Calculated properties

Calculations on Ag2B2Se3S (C2) with HSE yield a theoretical energy band gap of 2.6 eV.
Calculations on Cu4MnS4 (I-42m) with r²SCAN yield a theoretical energy band gap of 0.0 eV.
Calculations on Cs2F7KMg2 (I4/mmm, tetragonal) with HSE yield a theoretical energy band gap of 8.6 eV.
Calculations on BiCdP (C2, monoclinic) with HSE06 with spin-orbit coupling yield a theoretical energy band gap of 0.0 eV.
Calculations on Bi2MnTe4 (R-3m, rhombohedral) with r2SCAN+rVV10 yield a theoretical energy band gap of 0.9 eV. In the lab, it shows a band gap of 0.17 eV (single crystal, 30 K, infrared interband onset).
With HSE, we obtain for AsCs4H (C2/c, monoclinic) a theoretical energy band gap of 0.8 eV.
Calculations on Ca3Se4Sn (P4/mmm, tetragonal) with r2SCAN+rVV10 yield a theoretical energy band gap of 0.5 eV.
Calculations on Ag2CdGeTe4 (I-4, tetragonal) with GW (G0W0@r2SCAN) yield a theoretical energy band gap of 0.7 eV.
With r²SCAN, we obtain for NiPPa (P6_3/mmc, hexagonal) a theoretical energy band gap of 0.0 eV.
Calculations on Lu2MgTe4 (Fd-3m, cubic) with r2SCAN0 yield a theoretical energy band gap of 2.3 eV.
Calculations on Cu2Se2SiTe2Zn (P1, triclinic) with r2SCAN+rVV10 yield a theoretical energy band gap of 1.0 eV.
With r²SCAN, we obtain for Sc2GeSb (R-3m) a theoretical energy band gap of 0.0 eV.
With HSE, we obtain for Cl4NaY (P-1, triclinic) a theoretical energy band gap of 5.8 eV.
With r2SCANh, we obtain for LiN2P (I-42d, tetragonal) a theoretical energy band gap of 5.1 eV.
Calculations on half-Heusler AsIrZr (F-43m, cubic) with r²SCAN yield a theoretical energy band gap of 0.7 eV.
With r²SCAN, we obtain for BaCoSi2 (Pmmn, orthorhombic) a theoretical energy band gap of 0.0 eV.
With r2SCANh, we obtain for Cu3AsSe2S2 (C2) a theoretical energy band gap of 0.4 eV.
With QSGW, we obtain for orthorhombic MgN2Si (Pna2_1, orthorhombic) a theoretical energy band gap of 7.2 eV. As measured, MgN2Si (Pna21) has a band gap of 5.6 eV (X-ray emission and absorption).
With GW (G0W0@HSE06), we obtain for Al2S5Zn2 (P2_1, monoclinic) a theoretical energy band gap of 5.1 eV.
Calculations on O6Ta2V (P4_2/mnm, tetragonal) with r²SCAN yield a theoretical energy band gap of 0.5 eV.
With r2SCAN+rVV10, we obtain for CuNbTe2 (P21/m) a theoretical energy band gap of 0.0 eV.
Calculations on Ag3Cu3P2S8 (P1, triclinic) with HSE yield a theoretical energy band gap of 2.3 eV. As measured, Ag1.5Cu1.5PS4 (alloy, Pmn21) has a band gap of 2.37 eV (diffuse reflectance).
Calculations on layered perovskite Nb2O7Sr2 (Cmc2_1, orthorhombic) with G0W0 with spin-orbit coupling yield a theoretical energy band gap of 4.6 eV. In the lab, it shows a band gap of 3.9 eV (layered perovskite).
With r²SCAN, we obtain for GdInO3 (P63cm) a theoretical energy band gap of 2.4 eV.
With HSE, we obtain for perovskite BiInO3 (Pna2_1, orthorhombic) a theoretical energy band gap of 4.2 eV.
With HSE, we obtain for Ge2Rb2S5 (C2/c, monoclinic) a theoretical energy band gap of 3.6 eV.
Calculations on Br2Ca3Si (Immm, orthorhombic) with HSE yield a theoretical energy band gap of 0.6 eV.
Calculations on Bi2Mg4O9 (P-3c1, trigonal) with r²SCAN yield a theoretical energy band gap of 1.9 eV.
With HSE, we obtain for Ag2BaGeTe4 (I222, orthorhombic) a theoretical energy band gap of 0.0 eV.
With r²SCAN, we obtain for Li4ScF7 (F-43m) a theoretical energy band gap of 7.8 eV.
With r²SCAN, we obtain for Au15Sc (Im-3m, cubic) a theoretical energy band gap of 0.0 eV.
With r2SCAN+rVV10, we obtain for Cd2Hg2MgTe5 (I-4m2, tetragonal) a theoretical energy band gap of 0.7 eV.